MgZnHf2O6 [R3, rhombohedral]
functional: LDA
shear modulus (Hill average): 67.65 GPa
Young's modulus (Hill average): 180.2 GPa
elastic constant C11: 322.9 GPa
elastic constant C12: 169.6 GPa
elastic constant C13: 104.3 GPa

sphalerite (zinc monosulfide), +2.4% biaxial strain in the (001) plane, other dimensions held
functional: GW (G0W0@PBE)
calculated smallest direct gap: 3.058 eV
lab value: unstrained ZnS (sphalerite, F-43m): band gap 3.6 eV (at Γ)

IrPtAu2 [P-6m2, hexagonal]
functional: MACE-MPA-0 (machine-learned potential)
elastic constant C44: 16.97 GPa
Poisson's ratio (Hill average): 0.400
longitudinal speed of sound in a polycrystal: 3.554 km/s
transverse speed of sound in a polycrystal: 1.454 km/s
elastic Debye temperature: 192.8 K

Sn2Si3Ge5 [Imm2, orthorhombic], -1.5% uniaxial strain along [010]
functional: r²SCAN
volume: 24 Å³ per atom

RbCl [Pm-3m], +3.6% uniaxial strain along [110]
functional: SevenNet-l3i5 (machine-learned potential)
lowest optical phonon at the zone centre (negative if imaginary): 62.90 cm⁻¹

Co4HfVSi4 [Cmmm]
functional: GGA-PBE
volume: 13 Å³ per atom

ZrSnSSe3 [P3m1]
functional: LDA
calculated band gap: 0.2 eV

Tl2CrO3 [Cmcm, orthorhombic]
functional: PBE+U
energy of formation: -1.5 eV per atom

Ca5ZnO6 [P-3m1]
functional: GGA-PBEsol
calculated band gap: 3.5 eV

GaHg [P213], -1% uniaxial strain along [001]
functional: LDA
density of states within about 0.2 eV of the Fermi level: 0.447 states/eV per atom

Al3GaN4 [Pm-3m, cubic], +2.25% biaxial strain in the (001) plane
functional: GGA-PBE
energy relative to the unstrained cell: 10.54 meV/atom
mean in-plane stress, positive in tension: 8.184 GPa

scandium orthoniobate (ScNbO4) [P-4m2, tetragonal]
functional: rev-vdW-DF2
hole mass (harmonic mean over directions): 1.289 m_e

PtMn3 [Pm-3m, cubic]
functional: GGA-PBEsol
remark: not the ground state
net moment: 0.5 μB per atom

TaCu [P4/mmm]
functional: GGA-PBE
density: 13.37 g/cm³
mean distance to the nearest neighbour: 2.770 Å
lattice constant a: 2.800 Å
lattice constant c: 3.874 Å
mean distance from the Ta site to its 12 nearest neighbours: 2.780 Å

SrCaSn2O6 [I-42m, tetragonal]
functional: r²SCAN
energy of formation: -2.5 eV per atom

PtAu [Pm-3m, cubic]
functional: GGA-PBEsol
volume: 16 Å³ per atom

BaPbSr2Hf4O12 [I4/mmm, tetragonal], at 5 GPa
functional: GGA-PBE
volume: 14 Å³ per atom

Sn3Ge4Si3 [Cm, monoclinic]
functional: HSEsol
calculated smallest direct gap: 0.761 eV

FeCo6 [Cmcm, orthorhombic]
functional: GGA-PBEsol
energy of formation: 0.2 eV per atom

PtNi3SiGe3 [Pm, monoclinic], -0.8% uniaxial strain along [001]
functional: GGA-PBEsol
volume: 14 Å³ per atom

Mg2SnGeO6 [R3], at 8 GPa
functional: PBE0@PBE
calculated smallest direct gap: 6.133 eV

WMoS4, nanosheet, +1% biaxial strain in its plane
functional: GGA-PBE
electron affinity: 4.3 eV

NaLiTe [P4/nmm, tetragonal]
functional: r²SCAN
energy of formation: -1.2 eV per atom

tetragonal palladium difluoride
functional: GGA-PBEsol
volume: 13 Å³ per atom
lab value: volume 13.87 Å³/atom (diffraction)